First-principles data

AgAl3 (P4/mmm) (-3% biaxial strain in the (001) plane, other dimensions held) was studied in LDA (remark: doubtful), where its density of states within about 0.2 eV of the Fermi energy equals 0.340 states/eV per atom and its ⟨v_F⟩ equals 9.882 10⁵ m/s.

Cd3SeTe2 (P-3m1) (at 4.5 GPa) was studied in WC, where its density of states within about 0.2 eV of the Fermi energy equals 0.327 states/eV per atom.

CoNiCuGa (F-43m) was studied in PBE, where its density of states within about 0.2 eV of the Fermi energy equals 1.198 states/eV per atom, its ⟨v_F⟩ equals 2.341 10⁵ m/s, its electron spin polarization in an energy window around E_F equals -55.98 % and its maximum site-projected spin moment equals 0.775 μ_B.

cubic TiAl3 was studied in LAK, where its density of states within about 0.2 eV of the Fermi energy equals 0.528 states/eV per atom and its ⟨v_F⟩ equals 5.563 10⁵ m/s.

A 2D slab of HfTe2 was studied in rVV10, where its density of states within about 0.2 eV of the Fermi energy equals 0.222 states/eV per atom.

Within r2SCAN, tetragonal PbCuPF (P4/mmm) (lattice fixed to that of SnCuPF) is found to have a density of states within about 0.2 eV of the Fermi energy of 0.150 states/eV per atom and a ⟨v_F⟩ of 12.18 10⁵ m/s.

trigonal Ge2Ga2Se5 (P-3m1) was studied in MS2, where its density of states within about 0.2 eV of the Fermi energy equals 0.139 states/eV per atom.

rhombohedral CoV2RuO6 (R3) (biaxial ε_∥ = +2%, (0001) plane) was studied in LDA, where its density of states within about 0.2 eV of the Fermi energy equals 0.591 states/eV per atom, its electron spin polarization in an energy window around E_F equals 97.68 % and its maximum site-projected spin moment equals 1.261 μ_B.

MnCoPtNi (Pmmm) (-1.5% biaxial strain in the (100) plane) was studied in WC, where its density of states within about 0.2 eV of the Fermi energy equals 1.088 states/eV per atom, its ⟨v_F⟩ equals 2.605 10⁵ m/s, its electron spin polarization in an energy window around E_F equals 33.40 % and its maximum site-projected spin moment equals 2.792 μ_B.

hexagonal Y2Mn2N3Cl3 (P-6m2) was studied in LDA, where its density of states within about 0.2 eV of the Fermi energy equals 0.225 states/eV per atom and its maximum site-projected spin moment equals 4.088 μ_B.

Within PBEsol, hexagonal CoAg (P-6m2) is found to have a density of states within about 0.2 eV of the Fermi energy of 1.132 states/eV per atom, a ⟨v_F⟩ of 3.043 10⁵ m/s, an electron spin polarization in an energy window around E_F of -73.49 % and a maximum site-projected spin moment of 1.854 μ_B.

cubic FeAl (Pm-3m) was studied in AM05, where its density of states within about 0.2 eV of the Fermi energy equals 1.075 states/eV per atom, its ⟨v_F⟩ equals 3.225 10⁵ m/s, its electron spin polarization in an energy window around E_F equals -68.99 % and its maximum site-projected spin moment equals 0.676 μ_B. Experimentally, it has an ordered moment of 0 μB (for Fe).